PBE+U gives Zn3NiTiSiO8 (space group R3m) (remark: doubtful: it includes the strain energy of another functional's geometry) an enthalpy of mixing ΔH_mix from the F-43m end members Ni4TiSiO8 and Zn4TiSiO8 of 0.244 meV atom⁻¹.
GGA-PBEsol predicts that a (10-10) slab of NiAs-type PdSb (10.6 Å thick) has an E_vac − EF of 4.6 eV.
SevenNet-l3i5 (machine-learned potential) gives ordered PbTe0.5S0.5 (space group P4/mmm) a highest zone-center phonon frequency of the computed cell of 93.45 cm^-1.
rev-vdW-DF2 predicts that a sheet of 2H-WS2 (space group P63/mmc) (2 layers) has a calculated E_gap of 1.4 eV. When WS2 (P63/mmc) is measured, the optical gap is 2.1 eV (monolayer).
r²SCAN predicts that a (110) slab of rock-salt NaBr (16.7 Å thick) has an E_vac − E_VBM of 6.2 eV.
GGA-PBEsol predicts that a (10-10) slab of AcN (space group P6_3mc) (14.7 Å thick) has a surface energy per unit area of 0.8 J/m².
rigid-ion Morse (force field) predicts that TiSiO4 (space group Cmmm) has a V/N of 9 Å³ per atom.
SevenNet-0 (machine-learned potential) predicts that LaYNb2O8 (space group C2) has a V/N of 14 Å³ per atom.
optB88-vdW predicts that dhcp Pd has a V/N of 15 Å³ per atom. As measured, Pd (Fm-3m) has a volume of 14.75 Å³/atom (diffraction).
revPBE gives a neutral Si-site vacancy (V_Si) (site 1 of 2) in ordered Si0.75Ge0.25O2 (space group Cmmm) (24-atom cell, μi = μi(pure element)) (remark: doubtful: it includes the strain energy of another functional's geometry) a ΔEf of 13.2 eV.
PET-OMat-S+D3(BJ) (machine-learned potential) gives W-site Ta (Ta_W) (site 1 of 4) in ordered WS1.75Se0.25 (space group P3m1) (1 out of 16) a ΔE_sub of -0.8 eV.
DFT-LDA gives a two-dimensional structure of berndtite (SnS2) (space group P-3m1) (4L) an E_vac − E_VBM of 6.9 eV. Experiment gives SnS2 (P-3m1) an ionisation energy of 6.44 eV (single crystal, 300 K, slight surface contamination, possible band bending, XPS).